Computed values

formula & symmetry & case & method & remark & result & experimental value \\
\hline
Ca3STe2 & P63/mmc & (10-10) surface, 3.7 Å film & sX-LDA & - & theoretical minimum direct band gap 0.957 eV & - \\
monoclinic Sn$_2$PtS$_6$ & C2/m & two-dimensional (2D) nanosheet, 1 ML & GW (G₀W₀@r2SCAN) & - & theoretical minimum direct band gap 3.606 eV & - \\
orthorhombic ScPdP (001) & Pnma & film thickness 3.7 Å & LDA & - & theoretical minimum direct band gap 0.423 eV & - \\
Pb3SeTe2 & Immm & (001) surface, 20.1 Å film & r²SCAN & - & theoretical minimum direct band gap 0.604 eV & - \\
monoclinic ordered Cd$_{0.25}$Zn$_{0.75}$Se$_{0.5}$Te$_{0.5}$ & Cm & - & mBEEF & - & theoretical minimum direct band gap 1.168 eV & - \\
RbAgS3 & C2/c & - & r2SCAN+SOC & - & theoretical minimum direct band gap 1.908 eV & - \\
hexagonal CaAuAs (11$\bar{2}$0) & P6$_3$mc & film thickness 4.4 Å & HISS & - & theoretical minimum direct band gap 1.432 eV & - \\
trigonal ordered MgSe$_{0.5}$Te$_{0.5}$ (11$\bar{2}$0) & P3m1 & film thickness 13.2 Å & mTASK & - & theoretical minimum direct band gap 5.087 eV & - \\
avogadrite (KBF4) & Pnma & (100) surface, 8.6 Å film & HISS & - & theoretical minimum direct band gap 10.44 eV & - \\
tetragonal CaGa$_2$SiN$_4$ & I$\bar{4}$2m & - & HISS+SOC & - & theoretical minimum direct band gap 4.332 eV; directionally averaged hole effective mass (harmonic mean) 0.894 m_e & - \\
CsHS2O7 & P-1 & (010) surface, 7.6 Å film & HSE & - & theoretical minimum direct band gap 7.166 eV & - \\
monoclinic ZrTeS$_4$ & P2/m & two-dimensional (2D) nanosheet, N = 2 layers & rVV10 & - & theoretical minimum direct band gap 1.265 eV & - \\
UO2F2 & R-3m & sheet, 1 layer & HISS+SOC & - & theoretical minimum direct band gap 6.046 eV & - \\
trigonal BaAlSnH (11$\bar{2}$0) & P3m1 & film thickness 9.1 Å & vdW-DF-cx & - & theoretical minimum direct band gap 0.616 eV & - \\
monoclinic PbCd$_3$S$_4$ (010) & Cm & film thickness 6.3 Å & HISS+SOC & - & theoretical minimum direct band gap 2.794 eV & - \\
antifluorite Mg$_2$Ge & Fm$\bar{3}$m & - & HISS & - & theoretical minimum direct band gap 2.125 eV & smallest direct gap 1.6 eV (fluorite, Γ15 to Γ1 transition, from optical spectra) \\
orthorhombic ZrSnS$_2$Se$_2$ & Pmn2$_1$ & two-dimensional (2D) nanosheet, N = 2 layers & HSE06+D3(BJ) & - & theoretical minimum direct band gap 1.479 eV & - \\
tetragonal ordered BeSn$_{0.5}$Si$_{0.5}$P$_2$ (100) & I$\bar{4}$ & film thickness 5.2 Å & GW (G₀W₀@r2SCAN) & - & theoretical minimum direct band gap 1.431 eV & - \\
orthorhombic Sr$_2$CdPAs & Cmc2$_1$ & - & HSE & - & theoretical minimum direct band gap 1.324 eV & - \\
CsBr & - & film with its surfaces parallel to the (10$\bar{1}$0) planes, roughly 13 Å in thickness, outermost Cs sites occupied by Tl & HSEsol & - & theoretical minimum direct band gap 4.537 eV & - \\
orthorhombic Fr$_2$Te$_3$ (110) & Cmc2$_1$ & film thickness 6.9 Å & HSE & - & theoretical minimum direct band gap 1.957 eV & - \\
orthorhombic In$_2$S$_3$ & Pbam & - & r2SCAN+D3(BJ)-ATM & - & theoretical minimum direct band gap 1.698 eV & In2S3 (β, tetragonal, spinel type, I41/amd): smallest direct gap 2.03 eV \\
TiGeO4 & - & (100) film, about 9 Å thick (on the ordered crystal's own axes), with Sn for the outermost Ti & r²SCAN & - & theoretical minimum direct band gap 2.277 eV & - \\
tetragonal Al$_2$BAs$_3$ (100) & I$\bar{4}$m2 & film thickness 3.8 Å & HSE & - & theoretical minimum direct band gap 1.930 eV & - \\
rhombohedral LiLuTe$_2$ (11$\bar{2}$0) & R$\bar{3}$m & film thickness 10.5 Å & HSE & - & theoretical minimum direct band gap 1.748 eV & - \\
Sr5N2Se2 & C2/m & - & GGA-PBEsol & - & theoretical minimum direct band gap 0.857 eV & - \\
YTaN2O & Pmc21 & (110) surface, 6.3 Å film & HSE & - & theoretical minimum direct band gap 3.295 eV & bulk YTaN2O (alloy, Pnma): band gap 2.1 eV (diffuse reflectance) \\
tetragonal ordered Cd$_{0.5}$Hg$_{0.5}$S & I$\bar{4}$2d & - & HSE & - & theoretical minimum direct band gap 1.210 eV & - \\
TaOsSb & - & film with its surfaces parallel to the (110) planes, thickness t ≈ 13 Å (ordered-cell indices) & MGGAC & doubtful: the gap is so narrow that the bands may be crossed or inverted & theoretical minimum direct band gap 0.363 eV & - \\
monoclinic ordered In$_{1.5}$Ga$_{0.5}$NAs (010) & Cm & film thickness 9.6 Å & HSE & - & theoretical minimum direct band gap 1.137 eV & - \\
tetragonal BaAgBi (100) & P4/nmm & film thickness 5.0 Å & LDA & - & theoretical minimum direct band gap 0.147 eV & - \\
rhombohedral CuHfNS (11$\bar{2}$0) & R$\bar{3}$m & film thickness 7.2 Å & HSE12 & - & theoretical minimum direct band gap 2.315 eV & - \\